DFT results

1. Ta8Hg in I4/mmm: PET-OMat-S (machine-learned potential) volume per atom 18.5 Å³ per atom
2. MgGaAlSeSTe₂ in P1, +1% equibiaxial strain in (010): MACE-MPA-0 (machine-learned potential) volume per atom 29.3 Å³ per atom
3. MgYCu₄ in F4̄3m: HSE06 hybrid DFT volume per atom 15.9 Å³ per atom
4. Cu₂ZnGeS₂Se₂ in Fmm2: PET-MAD-S 1.6 (machine-learned potential) volume per atom 20.1 Å³ per atom
5. Ba₂Cd₂P₂O in I4/mmm: GAM volume per atom 26.0 Å³ per atom
6. KCoO₂ in P4/nmm, +2% equibiaxial strain in (001): DFT (PBEsol) (remark: not the ground state) volume per atom 14.5 Å³ per atom [observed: unstrained KCoO2 (P4/nmm): volume = 14.36 Å³/atom (diffraction)]
7. Ag4Cd2Si2Se7S in Pm: r2SCAN meta-GGA volume per atom 25.2 Å³ per atom
8. MoRuCoSi₃ in Pmm2: HISS volume per atom 14.2 Å³ per atom